Simulation summary

According to QSGW with the vertex, barium orthovanadate [R-3m] has a QP energy gap at the vertex-corrected QSGW level of 6.65 eV and a minimum vertical gap E<sub>g</sub>,dir at the vertex-corrected QSGW level of 6.82 eV. Experimentally, it has a band gap of 3.8 eV (powder, diffuse reflectance).
At the QSGW with the vertex level, double perovskite Ca<sub>2</sub>AlTaO<sub>6</sub> shows a QP energy gap at the vertex-corrected QSGW level of 7.50 eV and a minimum vertical gap E<sub>g</sub>,dir at the vertex-corrected QSGW level of 7.57 eV.
At the QSGW with the vertex level, xenotime-type scandium phosphate shows a QP energy gap at the vertex-corrected QSGW level of 8.85 eV and a minimum vertical gap E<sub>g</sub>,dir at the vertex-corrected QSGW level of 9.16 eV. In the lab, it shows an optical gap of 7.0 eV (single crystal, excitonic).